First-principles data

We ran DFT (PBE) on Cd substituting for In (next to 1 As and 3 P) in In2PAs [R3m] (1 in 14) (remark: doubtful) and found that its c-axis length is 21.06 Å and its change in average atomic volume is -0.731 %.

We ran DFT (PBE) on Al substituting for Zn (site 3 of 3) in MgZn5O6 [P-3m1] (20% Al) (remark: doubtful) and found that its c-axis length is 17.04 Å and its change in average atomic volume is 9.137 %.

We ran PBE+D3(BJ) on InSb₃Te₆ [Cm, #8] and found that its c-axis length is 19.67 Å, its crystal density is 6.672 g/cm^3, its ⟨dNN⟩ is 3.003 Å and its average distance from In to its 6 nearest neighbors is 3.010 Å.

When Cu substituting for Sn (site 2 of 2) in PbSn4Se5 [I4/mmm] (25% Cu) is calculated with DFT (PBE), the c-axis length is 28.90 Å, the mean dopant–neighbour distance over the 6 closest atoms is 2.942 Å and the change in average atomic volume is -3.058 %.

We ran r2SCAN meta-GGA on Sn on the Zr site (SnZr) (site 1 of 4) in Zr₈N₅ [P4̄m2, #115] (12.5% Sn substitution) and found that its c-axis length is 9.559 Å, its mean dopant–neighbour distance over the 4 closest atoms is 2.455 Å and its change in average atomic volume is 2.278 %.

We ran PBE+D3(BJ) on Bi on the Sn site (BiSn) in TiSnS₃Se [P3m1, #156] (substituted fraction x = 1/4) (remark: doubtful) and found that its c-axis length is 11.54 Å and its mean dopant–neighbour distance over the 6 closest atoms is 2.724 Å.

When Br substituting for Te (next to 3 Zr) in ZrTaTe4 [P-3m1] (25% Br) is calculated with rev-vdW-DF2 (remark: doubtful), the c-axis length is 13.70 Å.

When Bi on the Se site (BiSe) in Pb₃S₂Se [P3̄m1, #164] (substituted fraction x = 1/4) is calculated with DFT-LDA (remark: doubtful), the c-axis length is 10.35 Å and the change in average atomic volume is 0.849 %.

When Al on the Zn site (AlZn) (site 1 of 6) in CdZn₃O₄ [P3m1, #156] (16.7% Al substitution) is calculated with r2SCAN meta-GGA (remark: doubtful), the c-axis length is 21.59 Å.

When NaLiGeTeO₆ [R3, #146] is calculated with DFT (PBEsol) (remark: doubtful), the c-axis length is 15.84 Å and the average distance from Li to its 6 nearest neighbors is 2.456 Å.

When PbGeCl₄ [Pmn2₁, #31] is calculated with DFT (PBE) (remark: doubtful), the c-axis length is 12.30 Å.

When tetragonal barium peroxide [I4/mmm, #139] is calculated with DFT (PBEsol) (remark: doubtful), the c-axis length is 6.802 Å. Measurements on it find a = 3.816, c = 6.851 Å (C11, tetragonal).

When K2PbPBr [Cmmm] is calculated with DFT (PBE) (remark: doubtful: the k-mesh, or the interpolation on it, may be too coarse), the c-axis length is 5.279 Å, the crystal density is 3.580 g/cm^3 and the ⟨dNN⟩ is 2.974 Å.

We ran DFT (PBE) on lithium borocarbide [P6₃/mmc, #194] (remark: doubtful) and found that its c-axis length is 7.077 Å. When LiBC (P63/mmc) is measured, a = 2.75, c = 7.058 Å (hexagonal layered, ordered B-C layers, x-ray diffraction).

When Cl substituting for O (2-fold site) in tetragonal PbTiO3 [P4mm] (1 in 18) is calculated with DFT (PBE), the c-axis length is 4.981 Å, the mean dopant–neighbour distance over the 2 closest atoms is 2.451 Å and the change in average atomic volume is 7.447 %.

We ran DFT (PBE) on Hg on the Ag site (HgAg) in silver orthoborate [R3̄c, #167] (substituted fraction x = 1/12) (remark: doubtful) and found that its c-axis length is 14.33 Å.